According to revPBE, the Ni-Cu compound NiCu2 [I4/mmm] has an atomic volume of 11.9 A^3/atom. According to r2SCAN, the Ru-Co-Ni-Al compound Ru2CoNiAl4 [Cmmm] (-3% biaxial strain in the (001) plane) has an atomic volume of 12.1 A^3/atom. According to PBE, ordered GaP0.25As0.75 [Amm2] (+1.2% uniaxial strain along [100]) has an atomic volume of 23.1 A^3/atom. At the PBE+D3(BJ) level, CuAu-ordered GaP0.5As0.5 shows an atomic volume of 21.6 A^3/atom. At the PBEsol level, lithium aluminum niobium oxide (LiAlNb2O6) [Pmm2] shows an atomic volume of 11.4 A^3/atom. In experiments on BAs (F-43m), the volume is 13.63 Å³/atom (diffraction). According to MACE-MPA-0 (machine-learned potential), wurtzite boron monoarsenide has an atomic volume of 14.1 A^3/atom. When unstrained Na2CO3 (C2/m) is measured, the volume is 11.39 Å³/atom (110 K, diffraction). According to PBEsol, natrite (disodium carbonate) (-1.5% biaxial strain in the (001) plane) has an atomic volume of 11.3 A^3/atom. At the AM05 level, Mg10GeBi [C2] (+2.4% biaxial strain in the (001) plane) shows an atomic volume of 23.0 A^3/atom.